Calculated properties

| Compound | Space group | Case | Method | Remark | Calculated band gap [eV] | expt. |
|---|---|---|---|---|---|---|
| 3R-NbS2 | R3m | - | HSE12 | - | 0.00 | NbS2 (P63/mmc): band gap 0 eV (a metal, no gap) |
| rhombohedral BiAlO3 | - | - | HSE | - | 4.22 | - |
| PbFCl-type NdSF | - | - | HSE | - | 2.08 | optical gap 2.6 eV (tetragonal, PbFCl type, diffuse reflectance) |
| BaSrPb4 | P2/m | 1 + 1 superlattice | HSE12s | - | 0.00 | - |
| rhombohedral copper antimony ditelluride (CuSbTe2) | R-3m | - | r²SCAN | - | 0.64 | - |
| tetragonal Sc3TiNi2 | P4/mmm | - | r²SCAN | - | 0.00 | - |
| tetragonal CaUSi4 | I-4m2 | 1/1 superlattice | r²SCAN | doubtful: it relaxed to a cell whose proportions differ from the given one's by over 8% | 0.00 | - |
| monoclinic Pb3SnSeSTe2 | Pm | 2/2 superlattice | HSE | doubtful: the cells may differ in a second way, such as a distortion that only some of them made, so their differences needn't come from the stated change | 0.84 | - |